Relaxed structures from a DFT study of S on Si's site in MoSi2 (P6222)

They can include metastable forms and reference structures, such as a clean host or a free molecule. Learned potentials proposed many of the starting structures, and made any amorphous part.

A periodic cell (Mo54SSi107), relaxed in r2SCAN:
162
Lattice="0 0 13.1544 13.7519 0 0 6.876 11.9095 0" pbc="T T T"
Mo 6.874 0.002 0.001
Si 4.581 1.305 0
Si 9.167 1.303 0.005
Si 2.311 2.69 0.008
Si 6.875 2.669 0.001
Si 11.426 2.702 0.016
Mo 9.165 3.974 0.004
Si 6.874 5.271 0
Si 11.461 5.275 0.004
Si 4.582 6.638 -0.001
Si 9.168 6.637 0
Mo 11.46 7.942 0.003
Si 13.752 9.24 0
Si 18.332 9.236 0.004
Si 6.871 10.552 0.008
Si 11.455 10.617 0.002
Si 16.048 10.614 0.001
Si 8.042 0.647 2.195
Si 12.62 0.639 2.244
Si 3.456 0.655 2.207
Mo 1.173 2.01 2.249
Mo 5.729 1.987 2.189
Mo 10.31 1.99 2.201
Si 3.421 3.333 2.203
Si 8.001 3.324 2.196
Si 12.601 3.301 2.2
Si 5.75 4.62 2.194
Si 10.34 4.617 2.197
Si 14.925 4.615 2.193
Mo 8.021 5.958 2.193
Mo 12.609 5.954 2.193
Mo 17.192 5.965 2.193
Si 5.71 7.286 2.195
Si 10.293 7.293 2.191
Si 14.879 7.29 2.19
Si 8.04 8.591 2.191
Si 12.626 8.587 2.19
Si 17.209 8.588 2.193
Mo 5.724 9.898 2.191
Mo 10.308 9.935 2.181
Mo 14.899 9.926 2.193
Si 7.972 11.274 2.184
Si 12.586 11.263 2.193
Si 17.176 11.259 2.192
Si 1.12 0.645 4.386
Si 5.712 0.649 4.386
Si 10.292 0.645 4.393
Mo 3.453 1.991 4.393
Mo 8.021 1.985 4.387
Mo 12.592 1.985 4.41
Si 5.751 3.321 4.387
Si 10.332 3.323 4.392
Si 14.928 3.319 4.383
Si 3.422 4.623 4.385
Si 8.003 4.618 4.387
Si 12.588 4.613 4.382
Mo 5.732 5.953 4.387
Mo 10.315 5.957 4.384
Mo 14.901 5.956 4.385
Si 8.042 7.293 4.385
Si 12.627 7.29 4.384
Si 17.21 7.292 4.387
Si 5.711 8.582 4.387
Si 10.296 8.59 4.381
Si 14.879 8.586 4.386
Mo 8.026 9.928 4.38
Mo 12.605 9.924 4.382
Mo 17.188 9.923 4.389
Si 10.333 11.262 4.383
Si 14.918 11.259 4.387
Si 19.495 11.254 4.388
Mo 6.878 -0.001 6.581
Si 4.589 1.302 6.574
Si 9.17 1.301 6.58
Si 13.754 1.293 6.576
Si 2.296 2.673 6.569
Si 6.879 2.67 6.578
Si 11.461 2.668 6.583
Mo 4.589 3.975 6.581
Mo 9.17 3.969 6.583
Mo 13.756 3.971 6.58
Si 6.879 5.271 6.576
Si 11.464 5.271 6.575
Si 16.048 5.273 6.573
Si 4.586 6.638 6.576
Si 9.17 6.638 6.575
Si 13.753 6.637 6.575
Mo 6.879 7.94 6.576
Mo 11.462 7.939 6.577
Mo 16.044 7.939 6.58
Si 9.17 9.239 6.571
Si 13.753 9.24 6.575
Si 18.335 9.238 6.577
Si 6.873 10.604 6.568
Si 11.463 10.608 6.574
Si 16.045 10.607 6.579
Mo 9.17 11.908 6.573
Mo 18.336 11.902 6.588
Si 8.004 11.242 8.741
Si 3.462 0.645 8.761
Si 8.042 0.646 8.772
Si 12.631 0.649 8.771
Mo 1.151 1.983 8.76
Mo 5.733 1.984 8.769
Mo 10.322 1.984 8.779
Si 3.424 3.326 8.764
Si 8.005 3.32 8.771
Si 12.599 3.32 8.772
Si 5.753 4.618 8.768
Si 10.336 4.62 8.77
Si 14.923 4.624 8.763
Mo 3.442 5.957 8.764
Mo 8.025 5.954 8.767
Mo 12.607 5.954 8.77
Si 5.713 7.289 8.766
Si 10.298 7.289 8.767
Si 14.881 7.293 8.766
Si 8.045 8.58 8.765
Si 12.626 8.588 8.768
Si 17.212 8.585 8.769
Mo 5.731 9.92 8.767
Mo 10.315 9.923 8.765
Mo 14.898 9.925 8.771
Si 12.589 11.258 8.77
Si 17.172 11.258 8.77
Si 1.171 0.615 10.885
Si 14.943 3.339 10.947
Si 5.712 0.648 10.962
Si 10.282 0.641 10.966
Mo 3.442 1.985 10.953
Mo 8.025 1.985 10.964
Mo 12.607 1.985 10.977
Si 5.754 3.322 10.96
Si 10.335 3.325 10.963
Si 3.424 4.623 10.96
Si 8.002 4.618 10.963
Si 12.582 4.629 10.96
Mo 5.732 5.954 10.958
Mo 10.315 5.957 10.963
Mo 14.906 5.963 10.953
Si 8.046 7.286 10.96
Si 12.629 7.294 10.963
Si 17.211 7.291 10.96
Si 5.708 8.579 10.961
Si 10.296 8.586 10.961
Si 14.878 8.587 10.961
Mo 8.021 9.921 10.957
Mo 12.602 9.926 10.965
Mo 17.194 9.926 10.963
Si 19.508 11.237 10.957
Si 10.342 11.258 10.963
Si 14.915 11.258 10.965
S 13.734 1.285 13.028
Mo 13.747 3.983 13.138
Si 13.753 6.632 13.149
Mo 16.041 7.942 13.148
Si 9.165 9.239 13.148
Mo 2.273 0.019 13.152
Mo 11.461 0.006 13.15
Mo 4.584 3.973 13.152
Si 16.043 5.277 13.153
Mo 6.874 7.928 13.151

A periodic cell (Mo24SSi47, charge +2), relaxed in HSE06 with forces of up to 0.15 eV/Å left:
72
Lattice="0 -7.9397 -6.5772 0 -7.9397 6.5772 -9.1679 0 -6.5772" pbc="T T T"
Si -8.037 -8.608 -10.944
Mo -8.034 -9.927 -8.77
Si -5.713 -8.593 -8.768
Si -8.046 -7.278 -8.774
Mo -5.749 -5.958 -8.786
Si -8.013 -4.628 -8.778
S -9.145 -14.587 -6.587
Si -6.836 -13.175 -6.586
Si -6.866 -10.605 -6.586
Si -4.585 -9.233 -6.581
Mo -6.874 -7.938 -6.578
Mo -2.251 -7.906 -6.582
Si -9.161 -6.649 -6.578
Si -4.578 -6.634 -6.58
Si -6.883 -5.267 -6.586
Mo -9.166 -3.953 -6.573
Mo -4.584 -3.971 -6.574
Si -6.87 -2.666 -6.583
Si -5.711 -15.236 -4.391
Mo -8.05 -13.917 -4.446
Si -5.745 -12.561 -4.379
Si -8.008 -11.267 -4.393
Si -3.421 -11.258 -4.385
Mo -5.728 -9.931 -4.397
Mo -1.159 -9.911 -4.388
Si -8.031 -8.611 -4.411
Si -3.46 -8.599 -4.386
Si -5.712 -7.294 -4.394
Mo -3.428 -5.963 -4.378
Mo -8.024 -5.949 -4.404
Si -5.747 -4.623 -4.389
Si -1.176 -4.616 -4.367
Si -8.002 -3.316 -4.392
Si -3.429 -3.314 -4.383
Mo -5.738 -1.982 -4.392
Si -1.173 -7.308 -4.304
Si -8.005 -7.31 -2.285
Si -3.469 -15.236 -2.189
Si -3.417 -12.561 -2.197
Si -5.753 -11.26 -2.196
Si -1.171 -11.264 -2.184
Mo -8.011 -9.915 -2.197
Mo -3.442 -9.932 -2.19
Si -5.706 -8.601 -2.193
Si -1.135 -8.607 -2.169
Si -3.467 -7.295 -2.187
Mo -5.749 -5.963 -2.2
Mo -1.144 -5.951 -2.181
Si -7.992 -4.611 -2.212
Si -3.416 -4.623 -2.185
Si -5.748 -3.321 -2.194
Si -1.177 -3.319 -2.187
Mo -3.437 -1.982 -2.189
Mo -1.119 -13.92 -2.147
Si -2.343 -13.185 0.001
Mo -0.001 -11.942 0.002
Si -2.286 -10.605 0.005
Si -4.592 -9.233 0.002
Si -0.007 -9.238 -0.003
Mo -6.918 -7.91 0.011
Mo -2.296 -7.939 0.008
Si -4.577 -6.635 0
Si -2.297 -5.268 0.005
Mo -4.577 -3.973 0.004
Si -2.287 -2.667 0.006
Si -0.009 -1.367 -0.005
Mo -1.138 -9.927 2.191
Si -3.451 -8.593 2.195
Si -1.133 -7.277 2.195
Mo -3.427 -5.957 2.205
Si -1.154 -4.63 2.203
Si -1.129 -8.604 4.37

A periodic cell (Mo24SSi47, charge +1, net moment 1 μB), relaxed in HSE06 with forces of up to 0.17 eV/Å left:
72
Lattice="0 -7.9397 -6.5772 0 -7.9397 6.5772 -9.1679 0 -6.5772" pbc="T T T"
Si -8.053 -8.597 -10.958
Mo -8.025 -9.924 -8.771
Si -5.715 -8.593 -8.766
Si -8.048 -7.284 -8.772
Mo -5.739 -5.954 -8.778
Si -8.008 -4.631 -8.776
S -9.133 -14.558 -6.615
Si -6.843 -13.185 -6.586
Si -6.866 -10.608 -6.585
Si -4.582 -9.229 -6.579
Mo -6.875 -7.94 -6.577
Mo -2.281 -7.921 -6.577
Si -9.163 -6.65 -6.578
Si -4.579 -6.634 -6.579
Si -6.885 -5.269 -6.587
Mo -4.586 -3.969 -6.571
Si -6.873 -2.667 -6.586
Si -5.709 -15.235 -4.381
Mo -8.026 -13.901 -4.394
Si -5.747 -12.558 -4.378
Si -8.004 -11.27 -4.393
Si -3.421 -11.256 -4.385
Mo -5.727 -9.927 -4.394
Mo -1.154 -9.932 -4.383
Si -8.036 -8.609 -4.408
Si -3.454 -8.597 -4.384
Si -5.712 -7.295 -4.393
Mo -8.021 -5.953 -4.404
Mo -3.433 -5.957 -4.377
Si -5.749 -4.619 -4.389
Si -1.171 -4.629 -4.37
Si -8.004 -3.314 -4.392
Si -3.428 -3.315 -4.381
Mo -5.737 -1.976 -4.394
Si -1.158 -7.304 -4.324
Si -8.011 -7.311 -2.274
Si -3.47 -15.236 -2.191
Mo -1.129 -13.91 -2.169
Si -3.417 -12.561 -2.195
Si -5.754 -11.259 -2.195
Si -1.173 -11.264 -2.185
Mo -8.02 -9.924 -2.203
Mo -3.443 -9.929 -2.187
Si -5.708 -8.601 -2.194
Si -1.131 -8.603 -2.179
Si -3.466 -7.293 -2.189
Mo -5.741 -5.961 -2.203
Mo -1.152 -5.953 -2.177
Si -7.988 -4.612 -2.214
Si -3.416 -4.623 -2.185
Si -5.749 -3.32 -2.195
Si -1.175 -3.321 -2.189
Mo -3.439 -1.984 -2.191
Si -2.337 -13.195 0.005
Mo -0.002 -11.938 -0.006
Si -2.287 -10.61 0.005
Si -4.594 -9.233 0.002
Si -0.009 -9.238 -0.007
Mo -6.908 -7.914 0.006
Mo -2.295 -7.942 0.009
Si -4.578 -6.634 0
Si -2.298 -5.271 0.006
Mo -4.581 -3.975 0.005
Mo -0.001 -3.961 0.004
Si -2.287 -2.67 0.003
Si -0.014 -1.354 0.001
Mo -1.141 -9.928 2.187
Si -3.451 -8.594 2.195
Si -1.13 -7.285 2.195
Mo -3.43 -5.957 2.203
Si -1.154 -4.631 2.2
Si -1.118 -8.603 4.383

A periodic cell (Mo24SSi47), relaxed in HSE06 with forces of up to 0.17 eV/Å left:
72
Lattice="0 -7.9397 -6.5772 0 -7.9397 6.5772 -9.1679 0 -6.5772" pbc="T T T"
Si -8.064 -8.55 -10.966
Mo -8.009 -9.891 -8.815
Si -5.715 -8.584 -8.77
Si -8.051 -7.281 -8.756
Si -7.973 -4.613 -8.756
Mo -5.691 -5.938 -8.742
Si -6.917 -13.179 -6.559
Mo -4.595 -11.904 -6.571
Si -6.877 -10.583 -6.58
Si -4.589 -9.23 -6.581
Mo -6.874 -7.928 -6.575
Mo -2.249 -7.944 -6.602
Si -9.163 -6.643 -6.576
Si -4.56 -6.63 -6.569
Si -6.873 -5.262 -6.58
Mo -9.163 -3.973 -6.572
Si -6.869 -2.662 -6.578
Si -5.722 -15.204 -4.355
Si -5.748 -12.543 -4.371
Si -8.001 -11.25 -4.376
Si -3.426 -11.242 -4.385
Mo -5.719 -9.899 -4.386
Mo -1.163 -9.924 -4.399
Si -8.046 -8.607 -4.425
Si -3.44 -8.579 -4.391
Si -5.708 -7.279 -4.389
Mo -8.028 -5.945 -4.394
Mo -3.427 -5.942 -4.385
Si -5.745 -4.603 -4.384
Si -1.128 -4.649 -4.393
Si -8.001 -3.302 -4.388
Si -3.413 -3.31 -4.383
Mo -5.733 -1.962 -4.406
Mo -7.992 -13.838 -4.273
Si -1.112 -7.263 -4.334
Si -8.004 -7.321 -2.293
Si -3.47 -15.228 -2.185
Mo -1.142 -13.903 -2.159
Si -3.417 -12.556 -2.187
Si -5.744 -11.241 -2.19
Si -1.177 -11.23 -2.193
Mo -8.014 -9.904 -2.19
Mo -3.45 -9.909 -2.191
Si -5.704 -8.583 -2.189
Si -1.131 -8.579 -2.189
Si -3.465 -7.274 -2.189
Mo -5.749 -5.948 -2.202
Mo -1.171 -5.944 -2.159
Si -7.998 -4.588 -2.185
Si -3.425 -4.617 -2.186
Si -5.76 -3.303 -2.19
Si -1.179 -3.338 -2.201
Mo -3.452 -1.985 -2.187
S -0.044 -14.794 -0.222
Si -2.291 -13.152 0.014
Mo -4.577 -11.889 0.017
Mo -0.01 -11.798 -0.016
Si -2.29 -10.578 0.004
Si -0.012 -9.265 -0.02
Si -4.59 -9.222 0.007
Mo -6.93 -7.893 0.012
Mo -2.296 -7.94 0.012
Si -4.597 -6.62 0.004
Si -2.307 -5.266 0.007
Si -2.294 -2.675 -0.007
Si -0.013 -1.382 -0.009
Mo -1.153 -9.911 2.209
Si -3.458 -8.585 2.197
Si -1.135 -7.281 2.191
Mo -3.431 -5.949 2.196
Si -1.153 -4.616 2.196
Si -1.132 -8.629 4.353

A periodic cell (Mo24SSi47, charge -2), relaxed in HSE06 with forces of up to 0.11 eV/Å left:
72
Lattice="0 -7.9397 -6.5772 0 -7.9397 6.5772 -9.1679 0 -6.5772" pbc="T T T"
Si -8.068 -8.547 -11.012
Mo -8.045 -9.944 -8.8
Si -5.712 -8.589 -8.778
Si -8.068 -7.316 -8.759
Mo -5.701 -5.945 -8.728
Si -7.981 -4.618 -8.748
Si -6.918 -13.237 -6.556
Mo -4.606 -11.898 -6.582
Si -6.88 -10.607 -6.57
Si -4.608 -9.234 -6.583
Mo -6.877 -7.964 -6.59
Mo -2.274 -7.861 -6.618
Si -9.161 -6.657 -6.576
Si -4.571 -6.641 -6.574
Si -6.879 -5.262 -6.576
Mo -4.587 -3.944 -6.553
Si -6.863 -2.657 -6.58
Si -9.158 -1.289 -6.591
Mo -9.137 -11.882 -6.426
Si -5.742 -15.211 -4.377
Si -5.739 -12.564 -4.372
Si -7.976 -11.263 -4.353
Si -3.434 -11.246 -4.388
Mo -5.708 -9.909 -4.376
Mo -1.166 -9.92 -4.41
Si -8.033 -8.6 -4.378
Si -3.43 -8.593 -4.389
Si -5.721 -7.281 -4.382
Mo -8 -5.974 -4.427
Mo -3.438 -5.954 -4.378
Si -5.761 -4.616 -4.376
Si -8.005 -3.32 -4.389
Si -3.435 -3.314 -4.367
Mo -5.728 -1.978 -4.36
Si -1.117 -7.264 -4.344
Si -1.159 -4.645 -4.318
Mo -7.989 -13.872 -4.249
Mo -1.175 -13.967 -2.387
Si -3.49 -15.229 -2.238
Si -3.42 -12.561 -2.199
Si -5.744 -11.254 -2.188
Si -1.155 -11.29 -2.18
Mo -8.033 -9.964 -2.208
Mo -3.435 -9.933 -2.184
Si -5.698 -8.59 -2.194
Si -1.139 -8.613 -2.191
Si -8.065 -7.311 -2.2
Si -3.467 -7.286 -2.181
Mo -5.734 -5.943 -2.201
Si -8.055 -4.626 -2.177
Si -3.437 -4.619 -2.18
Si -5.787 -3.326 -2.182
Si -1.17 -3.32 -2.185
Mo -3.442 -1.979 -2.167
Mo -1.179 -5.958 -2.143
S -0.323 -14.31 -0.23
Si -2.334 -13.17 0.017
Si -2.288 -10.598 0.009
Si -0.004 -9.257 0.001
Si -4.618 -9.233 0.004
Mo -6.815 -7.984 -0.035
Mo -2.293 -7.957 0.001
Si -4.601 -6.638 0.002
Si -2.315 -5.263 -0.003
Mo 0 -3.959 0.007
Si -2.292 -2.667 0
Si -1.13 -7.334 2.149
Mo -1.177 -9.928 2.2
Si -3.46 -8.595 2.184
Mo -3.479 -5.932 2.159
Si -1.189 -4.606 2.154
Si -1.098 -8.62 4.363

A periodic cell (Mo24SSi47, charge -3, net moment 1 μB), relaxed in HSE06 with forces of up to 0.13 eV/Å left:
72
Lattice="0 -7.9397 -6.5772 0 -7.9397 6.5772 -9.1679 0 -6.5772" pbc="T T T"
Si -8.062 -8.546 -11.013
Mo -8.041 -9.94 -8.792
Si -5.712 -8.588 -8.773
Si -8.066 -7.314 -8.759
Mo -5.704 -5.943 -8.73
Si -7.989 -4.615 -8.748
Si -6.933 -13.228 -6.557
Mo -4.602 -11.889 -6.577
Si -6.874 -10.603 -6.566
Si -4.591 -9.229 -6.581
Mo -6.88 -7.956 -6.588
Mo -2.324 -7.917 -6.56
Si -9.164 -6.65 -6.58
Si -4.578 -6.639 -6.575
Si -6.881 -5.261 -6.578
Mo -4.599 -3.943 -6.558
Si -6.87 -2.655 -6.584
Mo -9.118 -11.871 -6.41
Si -5.75 -15.21 -4.382
Si -5.743 -12.563 -4.372
Si -3.438 -11.245 -4.388
Mo -5.723 -9.904 -4.372
Mo -1.157 -9.927 -4.399
Si -8.038 -8.599 -4.38
Si -3.44 -8.589 -4.385
Si -5.729 -7.276 -4.382
Si -1.107 -7.262 -4.372
Mo -7.991 -5.973 -4.43
Mo -3.441 -5.945 -4.382
Si -5.762 -4.614 -4.377
Si -8.012 -3.315 -4.389
Si -3.437 -3.312 -4.375
Mo -5.737 -1.975 -4.361
Si -7.977 -11.255 -4.348
Si -1.162 -4.642 -4.321
Mo -7.991 -13.872 -4.247
Mo -1.192 -13.958 -2.429
Si -3.488 -15.229 -2.221
Si -3.416 -12.566 -2.199
Si -5.748 -11.251 -2.187
Si -1.158 -11.294 -2.183
Mo -8.049 -9.956 -2.212
Mo -3.438 -9.926 -2.191
Si -5.703 -8.587 -2.195
Si -1.138 -8.604 -2.201
Si -8.081 -7.313 -2.207
Si -3.473 -7.285 -2.186
Mo -5.744 -5.942 -2.195
Si -8.066 -4.621 -2.178
Si -3.443 -4.617 -2.185
Si -5.79 -3.322 -2.184
Si -1.177 -3.311 -2.188
Mo -3.451 -1.988 -2.187
Mo -1.178 -5.955 -2.149
S -0.284 -14.246 -0.274
Si -2.325 -13.186 0.005
Si -2.288 -10.607 0.002
Si -4.624 -9.236 0
Si -0.006 -9.246 -0.003
Mo -6.817 -7.99 -0.046
Mo -2.298 -7.955 -0.005
Si -4.606 -6.638 -0.001
Si -2.321 -5.259 -0.008
Mo -0.009 -3.96 0.003
Si -2.301 -2.661 -0.001
Si -0.006 -1.279 -0.007
Si -1.133 -7.339 2.139
Si -1.19 -4.607 2.149
Mo -1.185 -9.92 2.191
Si -3.468 -8.59 2.184
Mo -3.492 -5.932 2.151
Si -1.125 -8.608 4.377

A periodic cell (Mo24SSi47, charge -1, net moment 1 μB), relaxed in HSE06 with forces of up to 0.29 eV/Å left:
72
Lattice="0 -7.9397 -6.5772 0 -7.9397 6.5772 -9.1679 0 -6.5772" pbc="T T T"
Si -8.049 -8.546 -10.994
Mo -8.013 -9.897 -8.82
Si -5.715 -8.58 -8.782
Si -8.057 -7.285 -8.762
Si -7.98 -4.604 -8.761
Mo -5.693 -5.939 -8.746
Si -6.906 -13.21 -6.564
Mo -4.597 -11.908 -6.574
Si -6.875 -10.595 -6.588
Si -4.597 -9.232 -6.589
Mo -6.877 -7.933 -6.583
Mo -2.271 -7.937 -6.624
Si -9.165 -6.648 -6.581
Si -4.566 -6.633 -6.577
Si -6.878 -5.259 -6.586
Mo -9.165 -3.963 -6.576
Si -6.86 -2.653 -6.592
Si -5.739 -15.197 -4.38
Si -5.755 -12.548 -4.376
Si -8.004 -11.253 -4.384
Si -3.427 -11.243 -4.394
Mo -5.72 -9.902 -4.389
Mo -1.157 -9.923 -4.413
Si -8.049 -8.599 -4.417
Si -3.438 -8.582 -4.402
Si -5.707 -7.281 -4.393
Mo -8.025 -5.95 -4.406
Mo -3.422 -5.943 -4.396
Si -5.748 -4.6 -4.391
Si -1.135 -4.647 -4.386
Si -7.995 -3.299 -4.398
Si -3.415 -3.312 -4.387
Mo -5.726 -1.972 -4.388
Mo -8.009 -13.828 -4.251
Si -1.117 -7.259 -4.338
Si -8.012 -7.313 -2.266
Si -3.48 -15.228 -2.203
Mo -1.149 -13.904 -2.188
Si -3.421 -12.553 -2.197
Si -5.752 -11.241 -2.197
Si -1.17 -11.234 -2.205
Mo -8.037 -9.918 -2.212
Mo -3.436 -9.915 -2.203
Si -5.696 -8.59 -2.2
Si -1.128 -8.586 -2.197
Si -3.459 -7.277 -2.192
Mo -5.731 -5.943 -2.218
Mo -1.183 -5.948 -2.153
Si -7.993 -4.596 -2.196
Si -3.428 -4.62 -2.192
Si -5.757 -3.308 -2.196
Si -1.175 -3.333 -2.205
Mo -3.45 -1.985 -2.19
S -0.133 -14.718 -0.192
Si -2.299 -13.158 0.003
Mo -4.583 -11.886 0.01
Mo -0.007 -11.819 -0.023
Si -2.29 -10.581 -0.005
Si -0.009 -9.267 -0.024
Si -4.598 -9.219 -0.005
Mo -6.831 -7.943 -0.045
Mo -2.288 -7.946 0.006
Si -4.59 -6.628 0.001
Si -2.308 -5.264 0
Si -2.293 -2.671 -0.015
Si 0 -1.349 -0.018
Mo -1.159 -9.915 2.196
Si -3.463 -8.585 2.184
Si -1.135 -7.284 2.185
Mo -3.431 -5.94 2.19
Si -1.154 -4.611 2.182
Si -1.132 -8.628 4.35

A periodic cell (Mo24SSi47, charge -4, net moment 2 μB), relaxed in HSE06 with forces of up to 0.15 eV/Å left:
72
Lattice="0 -7.9397 -6.5772 0 -7.9397 6.5772 -9.1679 0 -6.5772" pbc="T T T"
Si -8.027 -8.589 -10.944
Mo -8.007 -5.997 -10.643
Mo -7.983 -9.923 -8.787
Si -5.704 -8.591 -8.763
Si -8.062 -7.352 -8.683
Mo -5.682 -5.946 -8.715
Si -7.985 -4.594 -8.687
Si -6.839 -13.196 -6.612
Mo -4.584 -11.9 -6.574
Si -6.88 -10.613 -6.575
Si -4.564 -9.236 -6.582
Mo -6.878 -7.957 -6.558
Si -4.547 -6.645 -6.574
Si -6.861 -5.271 -6.562
Mo -4.572 -3.958 -6.559
Si -6.859 -2.66 -6.587
Mo -2.346 -7.986 -6.526
S -8.776 -14.245 -6.284
Si -5.742 -15.217 -4.37
Si -5.77 -12.582 -4.369
Si -8.049 -11.309 -4.386
Si -3.442 -11.26 -4.39
Mo -1.144 -9.956 -4.37
Mo -5.744 -9.927 -4.386
Si -8.039 -8.611 -4.372
Si -3.462 -8.594 -4.38
Si -5.707 -7.292 -4.389
Si -1.105 -7.293 -4.362
Mo -8.002 -5.959 -4.423
Mo -3.428 -5.943 -4.392
Si -5.731 -4.609 -4.387
Si -1.096 -4.639 -4.391
Si -8.001 -3.312 -4.386
Si -3.388 -3.328 -4.39
Mo -5.726 -1.98 -4.396
Mo -1.196 -13.879 -2.332
Si -3.429 -15.21 -2.188
Si -3.433 -12.578 -2.194
Si -1.221 -11.263 -2.227
Si -5.752 -11.247 -2.194
Mo -8.037 -9.945 -2.199
Mo -3.468 -9.912 -2.212
Si -5.719 -8.605 -2.203
Si -1.132 -8.607 -2.193
Si -8.087 -7.278 -2.208
Si -3.454 -7.282 -2.193
Mo -5.714 -5.945 -2.222
Si -8.012 -4.637 -2.249
Si -3.417 -4.625 -2.193
Si -5.749 -3.311 -2.196
Si -1.172 -3.324 -2.184
Mo -3.449 -1.986 -2.206
Mo -1.205 -5.975 -2.123
Mo -0.059 -11.841 -0.169
Mo -6.823 -7.95 -0.062
Si -2.234 -13.236 -0.023
Si -2.284 -10.6 -0.02
Si -0.019 -9.271 -0.004
Si -4.585 -9.247 -0.008
Mo -2.293 -7.974 0.027
Si -4.59 -6.656 -0.005
Si -0.007 -6.656 0.02
Si -2.318 -5.259 0.006
Mo -0.001 -3.962 0.025
Si -2.284 -2.657 0
Si -0.011 -1.266 0.025
Mo -3.48 -5.945 2.144
Mo -1.143 -9.94 2.213
Si -3.475 -8.587 2.201
Si -1.128 -7.324 2.191
Si -1.191 -4.616 2.176
Si -1.097 -8.553 4.451

A periodic cell (Mo24SSi47, charge -4), relaxed in HSE06 with forces of up to 0.13 eV/Å left:
72
Lattice="0 -7.9397 -6.5772 0 -7.9397 6.5772 -9.1679 0 -6.5772" pbc="T T T"
Si -8 -8.57 -10.94
Mo -8.026 -5.979 -10.568
Mo -7.997 -9.926 -8.778
Si -5.707 -8.565 -8.771
Mo -5.69 -5.936 -8.676
Si -8.072 -7.363 -8.647
Si -7.993 -4.568 -8.65
Si -6.797 -13.167 -6.681
Mo -4.601 -11.905 -6.567
Si -6.885 -10.609 -6.57
Si -4.57 -9.233 -6.579
Si -4.538 -6.649 -6.568
Si -6.846 -2.637 -6.598
Mo -6.878 -7.964 -6.545
Mo -2.334 -7.979 -6.544
Si -6.864 -5.264 -6.546
S -8.626 -14.209 -6.25
Si -5.821 -15.192 -4.419
Si -5.795 -12.61 -4.366
Si -8.056 -11.322 -4.378
Si -3.449 -11.268 -4.38
Mo -1.145 -9.952 -4.373
Mo -5.734 -9.929 -4.389
Si -8.048 -8.611 -4.373
Si -3.449 -8.592 -4.382
Si -5.702 -7.295 -4.397
Si -1.101 -7.278 -4.37
Mo -8.009 -5.959 -4.418
Mo -3.42 -5.947 -4.4
Si -5.734 -4.599 -4.389
Si -1.086 -4.646 -4.376
Si -8.002 -3.293 -4.396
Si -3.377 -3.33 -4.383
Mo -5.736 -1.965 -4.378
Mo -1.198 -13.887 -2.317
Si -8.005 -4.636 -2.267
Si -3.446 -15.211 -2.197
Si -3.437 -12.58 -2.179
Si -5.751 -11.264 -2.198
Si -1.211 -11.263 -2.226
Mo -8.061 -9.958 -2.222
Mo -3.452 -9.925 -2.212
Si -5.703 -8.614 -2.238
Si -1.136 -8.604 -2.199
Si -8.104 -7.289 -2.221
Si -3.445 -7.278 -2.187
Mo -5.693 -5.942 -2.242
Si -3.423 -4.633 -2.194
Si -5.744 -3.301 -2.203
Si -1.17 -3.319 -2.184
Mo -3.449 -1.991 -2.199
Mo -1.213 -5.977 -2.098
Mo -0.031 -11.868 -0.175
Mo -6.817 -7.992 -0.177
Si -2.213 -13.254 -0.015
Mo -4.566 -11.888 0.029
Si -2.284 -10.609 -0.014
Si -4.606 -9.263 -0.019
Si -0.019 -9.266 -0.005
Mo -2.301 -7.976 0.026
Si -4.598 -6.678 -0.006
Si -0.016 -6.654 0.035
Si -2.329 -5.258 0.013
Mo -0.013 -3.951 0.037
Si -2.289 -2.657 -0.001
Si -0.007 -1.269 0.02
Mo -1.149 -9.943 2.201
Si -3.496 -8.584 2.197
Si -1.138 -7.33 2.194
Mo -3.489 -5.949 2.152
Si -1.202 -4.622 2.184
Si -1.106 -8.559 4.45

A periodic cell (Mo24SSi47, charge +2), relaxed in DD-RSH-CAM:
72
Lattice="0 -7.9397 -6.5772 0 -7.9397 6.5772 -9.1679 0 -6.5772" pbc="T T T"
Si -8.036 -8.607 -10.945
Mo -8.033 -9.928 -8.771
Si -5.714 -8.594 -8.768
Si -8.046 -7.277 -8.774
Mo -5.749 -5.957 -8.786
Si -8.013 -4.63 -8.778
S -9.143 -14.583 -6.587
Si -6.836 -13.178 -6.586
Si -6.866 -10.605 -6.587
Si -4.585 -9.234 -6.581
Mo -6.875 -7.938 -6.577
Mo -2.256 -7.909 -6.578
Si -9.161 -6.648 -6.579
Si -4.578 -6.632 -6.58
Si -6.883 -5.268 -6.587
Mo -9.166 -3.954 -6.571
Mo -4.584 -3.97 -6.572
Si -6.87 -2.665 -6.584
Si -5.712 -15.235 -4.391
Mo -8.047 -13.916 -4.444
Si -5.743 -12.562 -4.379
Si -8.008 -11.267 -4.393
Si -3.422 -11.257 -4.385
Mo -5.727 -9.931 -4.398
Mo -1.158 -9.913 -4.388
Si -8.031 -8.612 -4.41
Si -3.458 -8.598 -4.385
Si -5.713 -7.293 -4.394
Mo -3.431 -5.962 -4.379
Mo -8.024 -5.95 -4.406
Si -5.747 -4.623 -4.389
Si -1.175 -4.618 -4.367
Si -8.003 -3.316 -4.391
Si -3.43 -3.313 -4.383
Mo -5.738 -1.983 -4.393
Si -1.173 -7.307 -4.307
Si -8.005 -7.309 -2.282
Si -3.468 -15.234 -2.188
Mo -1.122 -13.918 -2.152
Si -3.418 -12.562 -2.196
Si -5.752 -11.26 -2.195
Si -1.171 -11.264 -2.184
Mo -8.013 -9.917 -2.199
Mo -3.442 -9.931 -2.191
Si -5.706 -8.601 -2.194
Si -1.136 -8.607 -2.17
Si -3.465 -7.293 -2.187
Mo -5.747 -5.961 -2.2
Mo -1.145 -5.95 -2.181
Si -7.994 -4.613 -2.212
Si -3.417 -4.624 -2.185
Si -5.747 -3.321 -2.193
Si -1.176 -3.318 -2.186
Mo -3.438 -1.983 -2.19
Si -2.343 -13.189 0.001
Mo -0.001 -11.943 0.003
Si -2.285 -10.605 0.004
Si -4.592 -9.233 0.002
Si -0.008 -9.24 -0.004
Mo -6.913 -7.914 0.009
Mo -2.295 -7.94 0.009
Si -4.576 -6.633 -0.001
Si -2.297 -5.269 0.005
Mo -4.576 -3.972 0.006
Si -2.286 -2.665 0.006
Si -0.009 -1.364 -0.005
Mo -1.139 -9.927 2.19
Si -3.45 -8.593 2.196
Si -1.134 -7.277 2.196
Mo -3.428 -5.956 2.203
Si -1.153 -4.631 2.203
Si -1.131 -8.604 4.371
